Computed values

1. O6Ru2Sr in No. 162: r²SCAN density ρ 5.17 g/cm3, energy relative to the most stable decomposition products -46 meV per atom, E_coh 5.16 eV/atom
2. Y2Ga4Ge3 in Cm, no spin: r²SCAN calculated band gap 0.0 eV
3. FeGa2Rh3TiZn in No. 25, double counting: fixed, kelvin: 600: PBEsol+DMFT at 600 K with a fixed double counting proportion of states on the magnetic ions at the poorer edge of the DMFT band gap, defined as 0 if the gap is absent or set by a broad band 0.00 %
4. HfNiTe4 in No. 157: r²SCAN+rVV10 volume per atom 26 Å³/atom
5. Fe3Sb in No. 194: r²SCAN with spin-orbit coupling, self-consistent magnetic anisotropy constant K (r²SCAN, self-consistent) 1.56 MJ/m³, self-consistent r2SCAN magnetic anisotropy energy per magnetic atom 0.187 meV
6. PdTe2 in P63mc: r²SCAN bulk modulus B_0 40 GPa [measured: PdTe2 (trigonal layered CdI2-type, P-3m1): bulk modulus = 59 GPa (powder, 300 K, high-pressure XRD)]
7. CaMnP2Zn in No. 156: r²SCAN bulk modulus B_0 69 GPa
8. O6SbSn2 in No. 2: r²SCAN+rVV10 volume per atom 12 Å³/atom
9. AuS3Tl2Y in No. 15: r²SCAN+rVV10 bulk modulus B_0 47 GPa
10. Ir2OS3 in No. 1: r²SCAN+rVV10 magnetization M 0.0 Bohr magnetons per atom
11. Cu2O5Ru2 in No. 1: r²SCAN volume per atom 11 Å³/atom
12. O3TiZr in No. 5: r²SCAN+U magnetization M 0.0 Bohr magnetons per atom
13. Rb3AgO(NO3)F in P-6: r²SCAN magnetization M 0.0 Bohr magnetons per atom
14. CuRuTa in No. 62: a learned potential, on a structure that the potential relaxed and DFT didn't volume of the MLFF-optimized structure without DFT optimization 14.47 Å³/atom, E_f (MLIP energy and geometry, not DFT-relaxed) -0.113 eV/atom, MLP-predicted formation energy with respect to competing phases for a structure relaxed by the MLP only, without DFT 151 meV per atom
15. BaO5Sb2Zn in No. 2: r²SCAN density ρ 5.47 g/cm3, energy relative to the most stable decomposition products 15 meV per atom, E_coh 4.43 eV/atom
16. Au3Bi2CsRb2 in No. 166: r²SCAN density ρ 7.67 g/cm3, energy relative to the most stable decomposition products -12 meV per atom, E_coh 2.58 eV/atom